Computed values

BiSnIn₄Au₆ in C2/m, monoclinic, (010)-plane biaxial strain: -3.6%
functional: PBE
V/N: 23.1 Å^3/atom

tistarite (Ti₂O₃), under uniaxial strain of +0.5% in the [0001] direction
functional: PBEsol
V/N: 10.2 Å^3/atom
measured: unstrained Ti2O3 (R-3c): volume 10.44 Å³/atom (diffraction)

Ag₂IBr in P4/mmm, tetragonal
functional: LAK
V/N: 28.9 Å^3/atom

β-Si₃N₄ in P6₃/m, hexagonal, (0001)-plane biaxial strain: -2.4%
functional: PBEsol
V/N: 10.1 Å^3/atom
measured: unstrained Si3N4 (P63/m): volume 10.39 Å³/atom (200 K, diffraction)

MoCr₂O₉ in P4/mmm, tetragonal
functional: AM05
V/N: 12.3 Å^3/atom

FeMnLa₂Si₂ in P4̄m2, tetragonal
functional: PBEsol
V/N: 19.4 Å^3/atom

AlGaN₂ in P3m1, trigonal, (0001)-plane biaxial strain: +3%
functional: PBE
V/N: 11.7 Å^3/atom

AuO₂ in Cmcm, orthorhombic
functional: PBE+D3(BJ)
V/N: 13.8 Å^3/atom